First-principles data

We ran SevenNet-0 (machine-learned potential) on TiNiSi (space group P-62m) and found that its volume is 13.1 Å³ per atom. In the lab, TiNiSi (Pnma) shows a volume of 13.19 Å³/atom (diffraction).
We ran PBE on CoGe₂Ni₃Si₂ (space group Pm) (uniaxial strain ε = -3% along [010]) and found that its density of states within about 0.2 eV of the Fermi level is 0.296 states/eV per atom.
When CdMg₂O₄Zn (space group P3m1) (30% unlike-species pairs, P3m1 ordering) is calculated with PBEsol (remark: doubtful: it includes the strain energy of another functional's geometry), the energy relative to the P3m1 order with 20% unlike pairs is 2.750 meV/atom.
We ran SevenNet-l3i5 (machine-learned potential) on AgLi₃Ni₃O₈ (space group R-3m) and found that its lowest optical phonon at the zone centre (negative if imaginary) is -147.8 cm⁻¹.
We ran PBEsol on Pb6SeTe5 (space group P2/m) and found that its volume is 32.6 Å³ per atom.
We ran B3LYP on BaHfS3 (space group P4mm) and found that its calculated smallest direct gap is 2.408 eV.
We ran PBE on Al₂TaTi (space group I4/mmm) and found that its formation energy is -0.33 eV per atom.
We ran r²SCAN on CsCl-type AgMg (uniaxial strain ε = +3% along [110]) and found that its density of states within about 0.2 eV of the Fermi level is 0.264 states/eV per atom, its mean Fermi velocity is 13.18 10⁵ m/s, its energy relative to the unstrained cell is 3.725 meV/atom and its uniaxial stress, positive in tension is 2.816 GPa.
We ran PBE on Ca₂F₃N₃Ru₂ (space group Fmm2) (with the lattice vectors of Sr₂Ru₂N₃F₃) and found that its mean distance to the nearest neighbour is 2.028 Å and its mean distance from the Ca site to its 2 nearest neighbours is 2.282 Å.
We ran PET-OMAD-S (machine-learned potential) on Nb₂P₃Ta (space group P-6m2) and found that its bulk modulus is 182 GPa.
When In₂NP (space group P3m1) is calculated with RPBE (remark: doubtful: it includes the strain energy of another functional's geometry), the formation energy is 0.18 eV per atom.
When As₂SeTe₂ (space group R3m) is calculated with HSE06, the calculated smallest direct gap is 0.379 eV.